DFT results

compound; space group; case; functional; remark; result; experiment
(110)-oriented bismuth tantalate surface; I4_1/amd, #141; 10.6 Å thin film; revPBE; -; electron affinity 4.14 eV; -
BeCo; Pm-3m; As substituting for Be, 1 in 16; SevenNet-0 (machine-learned potential); -; substitution energy -0.38 eV; -
(110)-oriented TiTaRu2 surface; Fm-3m, #225; 8.8 Å thin film; PBE; doubtful; density of states within about 0.2 eV of the Fermi level 0.693 states/eV per atom; -
(100)-oriented CaPd2Ge2 surface; I4/mmm, #139; 8.7 Å thin film; LDA; doubtful: it includes the strain energy of another functional's geometry; surface energy 1.20 J/m2; -
(100)-oriented SrCu2Sb2 surface; P4/nmm, #129; 6.8 Å thin film; r²SCAN; -; "mean distance to the nearest neighbour 2.753 Å; distance between the film's outermost nuclei 4.947 Å; shortest distance between two atoms 2.553 Å"; -
sodium selenite; P321, #150; -; PBEsol; -; volume 14.2 Å³/atom; Na2SeO3 (P21/c): volume 14.03 Å³/atom (293 K, diffraction)
TiTaNbC3; I4mm, #107; -; PBEsol; -; "elastic constant C33 686.6 GPa; elastic constant C44 184.2 GPa"; -
CoTiF6; Fm-3m, #225; neutral fluorine vacancy defect, supercell size: 32 atoms; optB88-vdW; not the ground state; "density of states within about 0.4 eV of the Fermi level 0.462 states/eV per atom; spin polarisation near the Fermi level -99.94 %; net spin moment of the cell 11 μB; largest spin moment on one atom 2.604 μB"; -